Computed values

Within SevenNet-0+D3(BJ) (machine-learned potential), ordered Ga0.5In0.5Sb [P3m1] is found to have an elastic constant C44 of 12.43 GPa, a Poisson's ratio (Hill average) of 0.365 and a Vickers hardness (empirical estimate) of 1.888 GPa.
A (100) film of AlCu (about 9 Å thick, with Ni for the outermost Al) was studied in DFT-PBE, where its density of states within about 0.2 eV of the Fermi level equals 0.511 states/eV per atom.
RbKNiF6 [F-43m] was studied in DFT-PBEsol, where its static dielectric constant equals 5.6.
The (110) surface of SrCaPBr [P4/mmm] (6.1 Å film) was studied in DFT-PBEsol, where its electron affinity equals 2.67 eV.
Within DFT-r2SCAN, a neutral Se vacancy defect in ordered CuSe0.5Te0.5 [Pmm2] (supercell of 32 atoms) is found to have a density of states within about 0.4 eV of the Fermi level of 0.453 states/eV per atom.
Within DFT-PBE, the Li2CrO3 (010) surface [Cc] (t_film = 12.7 Å) is found to have a surface energy of 0.75 J/m2.
A (001)-oriented surface of high-temperature clinoenstatite (MgSiO3) [C2/c] (t_film = 4.9 Å) was studied in DFT (LDA), where its ionization potential equals 6.09 eV.
The (001) surface of rock-salt LaSe [Fm-3m] (18.3 Å film) was studied in PBE+D4 (remark: doubtful: it includes the strain energy of another functional's geometry), where its surface energy equals 0.68 J/m2.
A neutral Nb-on-Mo antisite (site 1 of 2) in NbWMo2S8 [Pmm2] (24-atom cell) was studied in PBE+D3(BJ) (remark: doubtful), where its density of states within about 0.4 eV of the Fermi level equals 0.361 states/eV per atom.
Sc2Ga2YN5 [I-4m2] was studied in DFT-PBEsol, where its volume equals 13.7 Å³/atom.
In experiments on NiTe2 (P-3m1), the formation enthalpy is -21 kcal/mol (298 K). 1T-NiTe2 was studied in DFT (LDA) (remark: doubtful: it includes the strain energy of another functional's geometry), where its formation energy equals -0.24 eV/atom.
Within DFT-PBE, the Hf2VRh (110) surface [P4/mmm] (t_film = 6.8 Å) is found to have a work function of 4.44 eV.
A sheet of SnPtS2Se2 [C2/m] (1 layer) was studied in HSE06@PBE, where its electron affinity equals 4.48 eV.
Within DFT-r2SCAN, a neutral Ir vacancy defect in cubic Laves phase SrIr2 (24-atom supercell, Sr-rich conditions) is found to have a formation energy of 0.62 eV.
Nb4TaC3N2 [Amm2] was studied in PET-MAD-S 1.6 (machine-learned potential), where its bulk modulus equals 248 GPa.
In experiments on CdTe (F-43m), the electron affinity is 4.28 eV. Within DFT-HSE06, the zinc-blende CdTe (110) surface [F-43m] (t_film = 4.5 Å) is found to have an electron affinity of 2.99 eV.